Calculated properties

Formula; Space group; Functional; Result; measured
trigonal Na2V3O7; P-3; r2SCAN+U; average electron effective mass 11.00 m0; -
orthorhombic Ba3Sr3Ca2; Immm; r2SCAN; volume per atom 56.9 Å³/atom; -
tetragonal Pt9In2Sn; P4/mmm; r2SCAN; "Pt 5d electron count per atom (filled states) 9.0; band center ε_5d − EF of occupied Pt states -3.17 eV; In 5s electron count per atom (filled states) 1.2; band center ε_5s − EF of occupied In states -6.24 eV; In 5p electron count per atom (filled states) 2.1; band center ε_5p − EF of occupied In states -4.69 eV"; -
trigonal Ba3Mg2Au4Zn2; P-3m1; r2SCAN; "real part ε1 of the complex permittivity for 633 nm light -9.2; imaginary part of the relative permittivity at 633 nm 13"; -
orthorhombic Tm3Mg2Al2; Cmmm; r2SCAN; "volume-normalised absorption cross-section of a small spherical particle in water over 400–700 nm 20 μm²/μm³; volume-normalised absorption cross-section of a small spherical particle in water over 700–1350 nm 5.6 μm²/μm³"; -
monoclinic RuO2; P21/c; r2SCAN; volume per atom 10.2 Å³/atom; RuO2 (P42/mnm): volume 10.46 Å³/atom (diffraction)
WSb2O6; P-1; r2SCAN; "distance to the convex hull 0.0 meV atom⁻¹; cohesive energy Ec 5.18 eV atom⁻¹; mass per unit volume 6.77 g/cc; formation energy per atom including spin-orbit coupling -1.817 eV atom⁻¹"; WSb2O6 (tungstibite, P21212): density 6.9 g/cm³ (single crystal)
hexagonal MgHf4InN2; P-6m2; r2SCAN; "volume-normalised absorption cross-section of a small spherical particle in water over 400–700 nm 16 μm²/μm³; volume-normalised absorption cross-section of a small spherical particle in water over 700–1350 nm 5.8 μm²/μm³"; -
rhombohedral YTaN2; R-3m; r2SCAN; incompressibility 253 GPa; -
triclinic C7H14ClN10NdO6; P-1; r2SCAN+rVV10 shifted to the HSE06 gap; "long-wavelength refractive index 1.69; high-frequency relative permittivity 2.87; n(589 nm) 1.72; long-wavelength birefringence 0.200; birefringence at 589 nm 0.215; Abbe's number 43"; -
shandite Rh3Sn2S2; -; r2SCAN; "Rh-4d N(EF) per eV per Rh atom 0.74; Sn-5s N(EF) per eV per Sn atom 0.18; Sn-5p N(EF) per eV per Sn atom 0.21; S-3p N(EF) per eV per S atom 0.31"; -
hexagonal La8IrGa3; P63mc; r2SCAN; "Ga-site Vzz -1.51 ×10²¹ V/m²; EFG asymmetry parameter η at the Ga site 0.94; Ga NQCC (absolute value) 6.26 MHz; maximum gallium nuclear quadrupole resonance (NQR) frequency 3.56 MHz"; -
rhombohedral YPd3Pt2; R-3m; r2SCAN; "R(450 nm) 40 %; R(550 nm) 50 %; R(633 nm) 59 %; R(650 nm) 60 %"; -
Tl3TeCl; C2/m; r2SCAN+rVV10; volume per atom 32.8 Å³/atom; -
Y8PtSb3Te4; R-3m; r2SCAN+rVV10; "resistivity–mean free path product along the worst axis 42.8 ×10⁻¹⁶ Ω m²; spin polarisation of the current -7 %"; -
rhombohedral FeScF6; R-3; r2SCAN+U shifted to the HSE06 gap; "long-wavelength refractive index 1.50; high-frequency relative permittivity 2.25; n(589 nm) 1.52; long-wavelength birefringence 0.004; birefringence at 589 nm 0.004; Abbe's number 48"; -